* Hf2Mn [I4/mmm]: AM05 calculated VBM–CBM gap 0.00 eV
* rhombohedral Pb₄SnS₄Se [R-3m, No. 166]: GAM (remark: without LO-TO splitting) highest Γ-point phonon frequency 215 cm-1
* orthorhombic MgSiO₃ [Ibam, No. 72], +3.38% shear strain between [001] and [010]: GW (G0W0@r2SCAN) calculated minimum vertical band gap 7.730 eV [measured: unstrained MgSiO3 (enstatite, Pbca): band gap 8.8 eV (300 K, normal-incidence specular reflectance)]
* rhombohedral Pb₂CdSnS₄ [R3m, No. 160]: DFT (PBEsol) enthalpy of formation -0.53 eV/atom
* tetragonal MoRhCu₂ [P4/mmm, No. 123]: r2SCAN meta-GGA theoretical density 10.22 g cm⁻³, avg. NN distance rNN 2.593 Å, a 3.667 Å, cell parameter along the c axis 3.939 Å, mean distance d_avg of the 12 nearest atoms from the Mo site 2.658 Å
* V2O5 [P-1], -1% uniaxial strain along [100]: HSE06+D3(BJ) atomic volume 12.7 A^3/atom [measured: unstrained V2O5 (Pmmn): volume 12.80 Å³/atom (292 K, diffraction)]
* ZrSc3Fe2Pd2 [I4mm]: r2SCAN meta-GGA atomic volume 16.5 A^3/atom
* tetragonal Li₂HgBr₄ [I-42m, No. 121], at 0.5 GPa: PET-OMAD-S+D3(BJ) (machine-learned potential) atomic volume 25.4 A^3/atom
* monoclinic NaAuO₂ [C2/m, No. 12]: PBEsol on HSE06 bands+SOC isotropically averaged electron mobility μe at 300 K 34.27 cm²/(V s)
* LaTi2Ga2 [I4/mmm], on the lattice of LaSc2Ga2: PET-OMat-S (machine-learned potential) lowest ω_opt(Γ) (< 0 if imaginary) 83.43 cm-1
* orthorhombic SnSTe [I2₁2₁2₁, No. 24], -2% uniaxial strain along [100]: PBEsol+D3 (remark: doubtful: it relaxed to a cell whose proportions differ from the given one's by over 8%) calculated minimum vertical band gap 0.291 eV
* monoclinic Zr₂P₂O [C2/m, No. 12], -1% biaxial strain in the (100) plane: vdW-DF-cx (remark: doubtful: the result may owe much to the strain of another method's geometry) D(E) averaged from about 0.2 eV below to about 0.2 eV above EF 0.176 states/eV per atom